First-principles data

- Pb$_4$HfZrSn$_2$O$_{12}$ [Amm2]: GGA-PBEsol average volume per atom 14 Å3/atom
- InAlTe$_3$ [R$\bar{3}$]: GGA-PBEsol average volume per atom 29 Å3/atom
- NbZrCN [P4/mmm]: PET-OMat-S (machine-learned potential) average volume per atom 12 Å3/atom
- GaAl$_2$P$_3$ [P3m1]: PET-OMat-S (machine-learned potential) average volume per atom 21 Å3/atom
- HfZrSi$_2$SeS [Imm2]: PET-OMAD-S (machine-learned potential) average volume per atom 17 Å3/atom
- SrAl4 [I4/mmm]: MACE-MPA-0 (machine-learned potential) average volume per atom 22 Å3/atom
- columbium [Im$\bar{3}$m]: optB86b-vdW average volume per atom 18 Å3/atom; vs expt.: volume = 18.56 Å³/atom (diffraction)
- GaInO$_3$ [R$\bar{3}$]: GGA-PBEsol average volume per atom 11 Å3/atom; vs expt.: GaInO3 (P63/mmc): volume = 11.42 Å³/atom (diffraction)